Simulation summary

[GGA-PBE] W4TaMo3 in #6: cell volume per atom = 16.6 Å³ per atom
[DFT-LDA] cesium hexafluorobismuthate in #148: cell volume per atom = 16.5 Å³ per atom [experiment: volume = 18.78 Å³/atom (diffraction)]
[GGA-PBE] TaNb3P4 in #5: cell volume per atom = 16.0 Å³ per atom
[PET-OMAD-S+D3(BJ) (machine-learned potential)] Sn2S3Te in #166: cell volume per atom = 23.7 Å³ per atom
[GGA-PBEsol] hafnium carbide in #71: cell volume per atom = 12.2 Å³ per atom
[PET-MAD-S 1.6 (machine-learned potential)] K2NiF4-type distrontium ruthenate: cell volume per atom = 13.6 Å³ per atom [experiment: volume = 13.56 Å³/atom (diffraction)]
[GGA-PBEsol] Rb2SBr3I3 in #160: cell volume per atom = 34.5 Å³ per atom
[DFT-LDA] Mg2ZnS3 in I-4m2: cell volume per atom = 21.1 Å³ per atom
[PET-OMAD-S+D3(BJ) (machine-learned potential)] ScSbSeTe2 in #160: cell volume per atom = 26.4 Å³ per atom
[GGA-PBE] GeSiO4 in #9: cell volume per atom = 16.1 Å³ per atom
[GGA-PBEsol] SnSi in #44: cell volume per atom = 29.5 Å³ per atom
[GGA-PBEsol] NaLiB2O4 in #7: cell volume per atom = 10.4 Å³ per atom
[PET-MAD-S 1.6 (machine-learned potential)] InBNSb in #160: cell volume per atom = 17.4 Å³ per atom
[GGA-PBEsol] MgMnN2 in #122 (remark: doubtful): cell volume per atom = 11.0 Å³ per atom
[PET-MAD-S 1.6 (machine-learned potential)] ScInAl6N8 in #8: cell volume per atom = 11.5 Å³ per atom
[GGA-PBE] Ba2SO5 in #12: cell volume per atom = 18.7 Å³ per atom
[PET-MAD-S 1.6 (machine-learned potential)] Na3As-type sodium phosphide: cell volume per atom = 23.1 Å³ per atom [experiment: volume = 23.32 Å³/atom (165 K, diffraction)]
[PBE+D3(BJ)] Al2PSb in R3m: cell volume per atom = 24.4 Å³ per atom
[GGA-PBEsol] GeSi2N4 in #11: cell volume per atom = 11.1 Å³ per atom
[SevenNet-0 (machine-learned potential)] BaGa3Sn2 in #164: cell volume per atom = 26.9 Å³ per atom
[r2SCAN+rVV10] HfThSi2O8 in I-4m2: cell volume per atom = 12.0 Å³ per atom
[MACE-MPA-0 (machine-learned potential)] CsTlI3 in Pm-3m: cell volume per atom = 50.4 Å³ per atom
[GGA-PBEsol] sodium tantalate in #167: cell volume per atom = 11.9 Å³ per atom [experiment: NaTaO3 (Pnma): volume = 11.74 Å³/atom (diffraction)]
[GGA-PBE] NiCu5 in C2/m: cell volume per atom = 11.7 Å³ per atom